Simulation summary

Compound, Symmetry, Case, Theory, Remark, Result, measured
hexagonal Sc3In, P63/mmc, -, LDA, doubtful, density of states within about 0.4 eV of the Fermi level 1.425 states/eV per atom, -
AsI3, -, sheet, LDA, -, ionization potential 6.33 eV, -
NiFe5, R-3m, -, PBE, without LO-TO splitting, top optical phonon 289 cm⁻¹, -
ordered W0.75Mo0.25S1.75Se0.25, P3m1, "neutral selenium vacancy, 48-atom cell, from the pure elements", PBE+D3(BJ), -, defect formation energy 2.65 eV, -
Si2CGe, P3m1, "(11-20) surface, 8.5 Å film", PBEsol, doubtful, density of states within about 0.2 eV of the Fermi level 0.170 states/eV per atom, -
ordered Sn0.125Si0.375Ge0.5, R3m, "neutral germanium vacancy (site 1 of 4), 32-atom cell, from the pure elements", MACE-MPA-0 (machine-learned potential), -, defect formation energy 2.16 eV, -
Ni2Co3, C2/m, "(001) surface plane, 3.9 Å film", PBEsol, -, work function 4.51 eV, -
ordered Sn0.5Si0.5O2, P-421m, "nitrogen substitutional on oxygen (4-fold site), 12.5% N", r2SCAN, -, net spin moment of the cell 1 μB; largest spin moment on one atom 0.574 μB, -
Sb3GaSe4Te2, Cm, "sheet, 1 layer", r2SCAN+D3(BJ), -, calculated smallest direct gap 0.667 eV, -
C54 TiSi2, -, "(001) surface plane, 6.4 Å film", LDA, -, work function 4.05 eV, TiSi2 (Fddd): work function 3.95 eV
Ta2O5, Pmmn, "(010) surface plane, 19.7 Å film", PBE0@PBE, -, calculated smallest direct gap 4.554 eV, "bulk Ta2O5 (Amm2): band gap 4.0 eV (powder, diffuse reflectance)"
YLaO3, R32, "(10-10) surface plane, 3.5 Å film", r2SCAN, -, electron affinity 1.45 eV, -
NbWSe2Te2, P3m1, -, PBE+D3(BJ), -, lattice constant a 3.451 Å; lattice constant c 13.22 Å, -
NbScSi2, Pmn21, "(100) surface plane, 3.7 Å film", PBE, -, ionization potential 4.08 eV, -
Fe, Fm-3m, "(111) surface plane, 7.9 Å film", LDA, doubtful, surface energy 3.52 J/m², Fe (phase not stated): mean surface energy 2.08 J/m² (at the melting point)
Ge3Sn2Si3, Cm, -, PW91, doubtful: it includes the strain energy of another functional's geometry, energy of mixing from Ge3Si5 and Ge3Sn5 in the Cm structure 45.56 meV/atom, -